Na5UO2(HSO4)(SO4)3·H2O (P-1): theory against experiment

Volume
- calculated, r2SCAN meta-GGA: 12.37 Å³/atom
- calculated, r²SCAN+rVV10: 12.03 Å³/atom
- measured: 12.53 Å³/atom (293 K, diffraction)